Computed values

crystal & space group & system & experiment & functional & remark & result \\
\hline
Ag$_2$B$_2$TeS$_3$ & C2, #5 & - & - & HSE & - & calculated direct gap E$_g$^dir 2.27 eV; calculated band gap with SOC 1.96 eV \\
BaCr$_2$O$_4$ & Pmmn, #59 & - & - & HSE & - & calculated direct gap E$_g$^dir 4.10 eV \\
Gd$_3$SbO$_3$ & C2/m, #12 & - & - & HSE & - & calculated direct gap E$_g$^dir 1.21 eV \\
olivine-type Cd$_2$GeO$_4$ & Pnma, #62 & - & band gap = 3.15 eV (powder, photoelectrolysis spectra), density = 6.4 g/cm³ (olivine, direct density measurement) & HSEsol & - & calculated direct gap E$_g$^dir 2.80 eV; calculated band gap with SOC 2.79 eV; density ρ 6.41 g/cc \\
CsCdBr3 & P63/mmc & - & optical gap = 4.1 eV (experimental value quoted from earlier work) & HSE & - & calculated direct gap E$_g$^dir 4.12 eV \\
Bi$_3$SbO$_7$ & P$\bar{1}$, #2 & - & band gap = 2.71 eV (powder, UV-vis diffuse reflectance) & HSE & - & calculated direct gap E$_g$^dir 3.61 eV \\
perovskite LaTmO$_3$ & - & - & - & HSE & 4f levels left out & calculated direct gap E$_g$^dir 6.45 eV; calculated band gap with SOC 6.42 eV \\
HfSnS$_3$ & Pnma, #62 & - & - & r2SCAN+rVV10 & - & calculated direct gap E$_g$^dir 1.26 eV \\
BiScSe$_3$ & Pnma, #62 & - & - & r2SCANh & - & calculated direct gap E$_g$^dir 1.93 eV; calculated band gap with SOC 1.45 eV; density ρ 5.99 g/cc; energy above the lowest-energy combination of other phases 10 meV per atom \\
CaMgGeO$_4$ & Pnma, #62 & - & - & HSE & - & calculated direct gap E$_g$^dir 5.60 eV \\
spinel ZnSc$_2$O$_4$ & - & - & - & HSE & - & calculated direct gap E$_g$^dir 4.89 eV; density ρ 4.37 g/cc \\
Tl2Ag2GeTe4 & Fmm2 & - & - & HSE & - & calculated direct gap E$_g$^dir 0.93 eV; calculated band gap with SOC 0.59 eV \\
BeCdGe2P4 & I-4 & - & - & r²SCAN & - & calculated direct gap E$_g$^dir 1.53 eV \\
chalcopyrite LiInSe$_2$ & I$\bar{4}$2d, #122 & - & LiInSe2 (Pna21): band gap = 2.86 eV & r2SCAN+rVV10 & - & calculated direct gap E$_g$^dir 2.12 eV \\
Cs2GeTe4 & Pnma & - & - & HSE & - & calculated direct gap E$_g$^dir 1.14 eV \\
Zn2Ge2SbAs3 & C2 & - & - & HSE & - & calculated direct gap E$_g$^dir 0.83 eV; calculated band gap with SOC 0.71 eV \\
3R-ZrCl$_2$ & - & - & - & HSE & - & calculated direct gap E$_g$^dir 2.04 eV; calculated band gap with SOC 1.35 eV \\
In$_2$TeO$_6$ & P321, #150 & - & - & HSE & - & calculated direct gap E$_g$^dir 3.09 eV \\
PbTi$_2$SnO$_6$ & Amm2, #38 & - & - & HSE & - & calculated direct gap E$_g$^dir 2.48 eV \\
SiTe & Cmc2$_1$, #36 & - & SiTe (amorphous): optical gap = 1.24 eV (mobility edge to mobility edge transition, pump-probe reflectivity) & HSE & - & calculated direct gap E$_g$^dir 1.08 eV; calculated band gap with SOC 0.92 eV \\
SrW$_2$O$_6$ & C2/m, #12 & - & - & HSE & - & calculated direct gap E$_g$^dir 2.62 eV; calculated band gap with SOC 2.55 eV; density ρ 7.27 g/cc; energy above the lowest-energy combination of other phases 50 meV per atom \\
Nd$_2$GeO$_5$ & P2$_1$/c, #14 & - & - & HSE & 4f levels left out & calculated direct gap E$_g$^dir 5.69 eV \\
CsCdInF6 & Pnma & no spin & - & r²SCAN & - & calculated direct gap E$_g$^dir 4.32 eV \\
Cd$_2$TeO$_5$ & C2/c, #15 & - & - & HSE & - & calculated direct gap E$_g$^dir 2.25 eV; calculated band gap with SOC 2.25 eV \\